Calculated properties

PBEsol+DMFT gives VRu3 in Pm-3m a long-time d-shell moment in the paramagnet (maximum over sites) of 0.147 μ_B, a maximum instantaneous local moment of a d shell of 1.836 μ_B and a quasiparticle mass enhancement of 1.227. HSE06+D3 gives CO2 in Pnma a calculated direct gap Eg,dir of 8.437 eV and a harmonic mean of the directional hole effective masses of 3.961 m_e. hybrid DFT (HSE06) predicts that Zn4Cd2STe2Se3 in Cm (-2% biaxial strain in the (001) plane) has a volume of 25.7 Å^3/atom. Experiment gives N2 (solid) at ambient pressure a refractive index of 1.22 (4 K). HSE06+D3 predicts that N in P6_3/mmc (at 1.5 GPa) has a strong-absorption onset (α = 10 μm⁻¹) of 9.841 eV, a 589 nm reflectivity of 2.828 %, an index of refraction n for 589 nm light of 1.404, an extinction coefficient k at 589 nm of 0.000, an index of refraction n for 193 nm light of 1.490 and an extinction coefficient k at 193 nm of 0.000. DFT (PBEsol) predicts that Zr4C2NO in Cmmm has a density of electronic states g(E) within roughly 0.4 eV on either side of the Fermi level of 0.284 states/eV per atom. r2SCAN+D3(BJ)+SOC gives BiSc4Se3 in I4/mmm a volume of 21.7 Å^3/atom. GLLB-SC gives CuCNS in P63mc (-2.4% uniaxial strain along [1-100], other dimensions held) (remark: doubtful) a CBM effective mass of 0.82 m_e. r2SCAN-L predicts that Co4WTi5 in P4/mmm (at 10 GPa) has a density of electronic states g(E) within roughly 0.2 eV on either side of the Fermi level of 1.002 states/eV per atom. SevenNet-l3i5 (machine-learned potential) gives YScGa2N4 in R3m a formation enthalpy of -0.85 eV per atom. EV93 predicts that PtCo2CuRuAl5 in Cm (-1.5% uniaxial strain along [010]) has a calculated band gap of 0.00 eV. As measured, Ga3Co (P42/mnm) has a formation enthalpy of -118 kJ/mol (give or take 0.023, by high-temperature direct synthesis calorimetry). SOGGA gives Ga3Co in P4_2/mnm a formation enthalpy of -0.33 eV per atom. MACE-MPA-0 (machine-learned potential) gives W5Ta2Ti in Pm a B0 of 280 GPa. DFT (LDA) predicts that Si2Se3 in P-31m (on the lattice of Si2Te3) has a density of electronic states g(E) within roughly 0.2 eV on either side of the Fermi level of 0.558 states/eV per atom. PBEsol0 gives Al3Mn3SiGe2 in Aem2 a calculated band gap of 2.72 eV. Measurements on SnZnCu2Se4 (tetragonal, I-4) find a band gap of 1.0 eV. SOGGA11-X gives wurtzstannite SnZnCu2Se4 a calculated band gap of 2.53 eV. rSCAN predicts that BaKP in F-43m (-2.4% biaxial strain in the (110) plane) has a CBM effective mass of 0.27 m_e. DFT (r2SCAN) gives TiPtCo2 in P21/m a formation enthalpy of -0.45 eV per atom. WC predicts that Al6NbTi in C2/m has a calculated band gap of 0.00 eV. r2SCAN+rVV10 predicts that BaNi3Si in P4/nmm has a volume of 16.8 Å^3/atom. HSEsol predicts that Al2Cu2PtRu in Fmm2 (on the lattice of RuCoCu2Al2) has a density of electronic states g(E) within roughly 0.2 eV on either side of the Fermi level of 0.514 states/eV per atom. PET-MAD-S 1.6 (machine-learned potential) predicts that ZrSc4N5 in I4/m (+0.5% biaxial strain in the (100) plane) has a strain energy of 0.823 meV atom⁻¹ and an average in-plane stress (σxx + σyy)/2 (tensile > 0) of 2.327 GPa. TASK gives CsBiSSe in R3m (-1.6% biaxial strain in the (0001) plane) a CBM effective mass of 0.28 m_e. DFT (LDA) predicts that RuPdSi2 in P4mm has a formation enthalpy of -0.54 eV per atom. r2SCAN+SOC gives Ga4YLaCa2Si4 in C2/m (on the lattice of Ca2LaYAl4Si4) a density of electronic states g(E) within roughly 0.4 eV on either side of the Fermi level of 0.367 states/eV per atom. DFT (r2SCAN) gives La4SiSbSe2 in Imma (on the lattice of La4SiSbTe2) a density of electronic states g(E) within roughly 0.4 eV on either side of the Fermi level of 0.390 states/eV per atom. MS2 predicts that SnSe3 in P4/nmm has a volume of 25.6 Å^3/atom. DFT (LDA) predicts that Rh2CrCa in P4/mmm has a net magnetization of 0.40 μB/atom. PBEsol+DMFT gives ZnNi8 in I4/mmm a long-time d-shell moment in the paramagnet (maximum over sites) of 0.275 μ_B, a maximum instantaneous local moment of a d shell of 1.023 μ_B and a quasiparticle mass enhancement of 2.137. PET-MAD-S 1.6 (machine-learned potential) predicts that RhIrV2 in Cmmm (+3.6% shear strain between [100] and [001]) has a strain energy of 4.703 meV atom⁻¹ and a shearing stress of 3.100 GPa. HSEsol gives BiPb2SbTe5 in P1 (on the lattice of Sn2BiSbTe5) a calculated band gap of 0.49 eV. TM gives PbCuOS in P4/nmm (remark: doubtful: the average over energy may be far from the value at the Fermi level itself, and can even change the other way) a density of electronic states g(E) within roughly 0.2 eV on either side of the Fermi level of 0.496 states/eV per atom. hybrid DFT (HSE06) gives LaYO3 in P-6m2 (-1.6% biaxial strain in the (0001) plane) a calculated direct gap Eg,dir of 3.518 eV, a harmonic mean of the directional hole effective masses of 1.519 m_e, a strain energy of 7.764 meV atom⁻¹ and an average in-plane stress (σxx + σyy)/2 (tensile > 0) of -3.657 GPa.